Simulation summary

formula  symmetry  system  functional  remark  result  expt.
gadolinium monoxide  R3m, No. 160  -  MACE-MPA-0 (machine-learned potential)  -  cell volume per atom 19.3 Å³/atom  -
ZrNbN2  P4/mmm, No. 123  uniaxial [110] strain of -3%  PET-OMat-S (machine-learned potential)  without LO-TO splitting  maximum zone-center phonon frequency (no LO-TO splitting) 556 1/cm  -
corundum-type Mg4Ta2O9  P-3c1, No. 165  -  DFT-PBEsol  -  a-axis lattice constant 5.159 Å; length of lattice vector c 14.01 Å; mass per unit volume 6.201 g/cm3; ⟨d_NN⟩ 1.968 Å  a = 5.161, c = 14.043 Å
diindium pentatelluride  I4/m, No. 87  -  DFT-PBEsol  -  computed bandgap energy 0.74 eV  -